Pr5Si3N9 (Cmce): theory against experiment

Volume. Measurements give 13.71 Å³/atom (293 K, diffraction). Calculations give 14.1 Å³/atom with DFT (r2SCAN).